{"formula": "Mg2Ag2Ga2Se3S3", "sg": "P1", "xc": "DFT-r2SCAN", "average volume per atom [Å3/atom]": 23.6}
{"formula": "MoZr2Si6", "sg": "C222, No. 21", "xc": "vdW-DF2", "electronic density of states near the Fermi level (within about 0.2 eV) [states/eV per atom]": 0.277}
{"formula": "Y2InCu3", "sg": "P4mm", "xc": "DFT-PBEsol", "average volume per atom [Å3/atom]": 18.7}
{"formula": "AgCo2Ru", "sg": "P3m1, No. 156", "xc": "DFT-PBEsol", "electronic density of states near the Fermi level (within about 0.2 eV) [states/eV per atom]": 0.912, "average electron speed at the Fermi level [10⁵ m/s]": 3.234, "spin polarization near the Fermi level [%]": -5.22, "Hill shear modulus [GPa]": 81.41, "Hill-averaged Young's modulus [GPa]": 216.1, "c11 [GPa]": 367.9}
{"formula": "Zn2BaCs2Se3S", "sg": "Cm, No. 8", "xc": "DFT-PBEsol", "min. optical phonon freq. at Γ (imag. as negative) [cm⁻¹]": 38.67, "relative permittivity εr (electronic contribution, averaged over directions)": 4.969, "n∞ (orientational average)": 2.229}
{"formula": "SnIn2Rh2", "sg": "P-3m1, No. 164", "case": "+3% equibiaxial strain in (0001), other strain components zero", "xc": "SevenNet-l3i5 (machine-learned potential)", "remark": "without LO-TO splitting", "ω_max(Γ) [cm⁻¹]": 156}
{"formula": "NaScS2", "sg": "P-3m1", "xc": "DFT-HSE06", "calculated lowest direct band-gap energy E_dir [eV]": 3.597}
{"formula": "ZnCd2CaSe4", "sg": "R3m, No. 160", "case": "at 2 gigapascals", "xc": "DFT-HSE06", "min. optical phonon freq. at Γ (imag. as negative) [cm⁻¹]": 12.35}
{"formula": "Cs2TiBr5I", "sg": "I4mm", "xc": "DFT-HSE06", "calculated lowest direct band-gap energy E_dir [eV]": 2.399, "harmonic mean of the directional hole effective masses [m₀]": 1.001}
{"formula": "VAu3Te4", "sg": "P-43m, No. 215", "xc": "DFT-PBEsol", "c44 [GPa]": 12.42, "isotropic Poisson ratio (VRH)": 0.296, "polycrystalline P-wave velocity [km s⁻¹]": 2.345, "shear sound speed (polycrystalline) [km s⁻¹]": 1.263, "θD from elastic constants [K]": 135.6}
{"formula": "RhNiMo2", "sg": "Pmm2, No. 25", "xc": "DFT-HSE06", "electronic density of states near the Fermi level (within about 0.2 eV) [states/eV per atom]": 0.582, "average electron speed at the Fermi level [10⁵ m/s]": 4.969}
{"formula": "rock-salt gallium(III) nitride", "sg": "Fm-3m, No. 225", "case": "[001] axis strained uniaxially by +2%", "xc": "rSCAN", "E_strain [meV/atom]": 3.488, "σ_uniaxial (tensile > 0) [GPa]": 5.888}
{"formula": "TiGe3O8", "sg": "P-4m2, No. 115", "xc": "DFT-r2SCAN", "crystallographic density Dx [g/cm^3]": 2.523, "mean nearest-neighbour (NN) spacing [angstrom]": 1.728, "unit-cell parameter a [angstrom]": 5.675, "c-axis lattice parameter [angstrom]": 8.045, "Ti–neighbour distance averaged over the 4 closest atoms [angstrom]": 1.792, "Ge–neighbour distance averaged over the 4 closest atoms [angstrom]": 1.722}
{"formula": "RuNb5", "sg": "Cmmm, No. 65", "xc": "DFT-r2SCAN", "electronic density of states near the Fermi level (within about 0.2 eV) [states/eV per atom]": 0.733}
{"formula": "ZnBaOTe", "sg": "P3m1, No. 156", "xc": "DFT (LDA)", "calculated lowest direct band-gap energy E_dir [eV]": 1.937}
{"formula": "Be4Hg2S3Se3", "sg": "P3m1, No. 156", "xc": "DFT-HSE06", "calculated lowest direct band-gap energy E_dir [eV]": 2.016}
{"formula": "Y3Sc2AlN6", "sg": "P3m1", "xc": "DFT-PBEsol", "min. optical phonon freq. at Γ (imag. as negative) [cm⁻¹]": 87.59}
{"formula": "Ga3AsSb2", "sg": "P3m1, No. 156", "xc": "DFT-HSE06", "average volume per atom [Å3/atom]": 26.9}
{"formula": "SnGe2C", "sg": "R3m", "case": "-1% biaxial strain in the (0001) plane", "xc": "PET-OMAD-S (machine-learned potential)", "average volume per atom [Å3/atom]": 18.8}
{"formula": "PdGe2TeS4Se", "sg": "P1", "case": "on the lattice of PdPt2TeS4Se", "xc": "r2SCAN+D3(BJ)", "remark": "without LO-TO splitting", "ω_max(Γ) [cm⁻¹]": 309}
{"formula": "MnCa2TeO6", "sg": "Fm-3m, No. 225", "xc": "HSE12", "remark": "not the ground state", "calculated electronic band gap [eV]": 2.77}
{"formula": "ZnHfO3", "sg": "R3c", "case": "-0.75% uniaxial strain along [1-100]", "xc": "DFT-PBEsol", "low-frequency dielectric constant": 29.4}
{"formula": "CuW4", "sg": "I4/m, No. 87", "xc": "MS-PBEl", "remark": "doubtful: it includes the strain energy of another functional's geometry", "ΔHf [eV/atom]": 0.31}
{"formula": "Al3Pt2", "sg": "I4/mmm, No. 139", "xc": "DFT-HSE06", "average volume per atom [Å3/atom]": 14.7}
{"formula": "CaO2 (calcium dioxide)", "sg": "C2/c, No. 15", "xc": "DFT-PBEsol", "remark": "without LO-TO splitting", "ω_max(Γ) [cm⁻¹]": 888}
{"formula": "Zn2Mg3O5", "sg": "R-3m, No. 166", "case": "(0001) biaxial strain, ε = +0.8%", "xc": "GAM", "E_strain [meV/atom]": 1.047, "average in-plane normal stress (+ tensile, − compressive) [GPa]": 2.633}
{"formula": "tetragonal hafnium dioxide", "case": "[110] axis strained uniaxially by -1%", "xc": "PET-OMat-S (machine-learned potential)", "average volume per atom [Å3/atom]": 11.2, "expt.": "unstrained HfO2 (P21/c): volume 11.53 Å³/atom (diffraction)"}
{"formula": "Hg5Se4Te", "sg": "R3m, No. 160", "xc": "BEEF-vdW", "average volume per atom [Å3/atom]": 33.2}
{"formula": "NbLuSi", "sg": "P4/nmm, No. 129", "case": "same cell size and shape as YNbSi", "xc": "DFT-r2SCAN", "electronic density of states near the Fermi level (within about 0.2 eV) [states/eV per atom]": 0.962}
{"formula": "Mg3BaO4", "sg": "Cmmm, No. 65", "xc": "BEEF-vdW", "harmonic mean of the directional hole effective masses [m₀]": 1.125}
{"formula": "WBa2O5", "sg": "C2/c, No. 15", "xc": "DFT-r2SCAN", "remark": "doubtful", "harmonic mean of the directional hole effective masses [m₀]": 2.830}
{"formula": "Ga6Cu2ZnTi3", "sg": "C2/m, No. 12", "xc": "DFT-PBEsol", "average volume per atom [Å3/atom]": 14.2}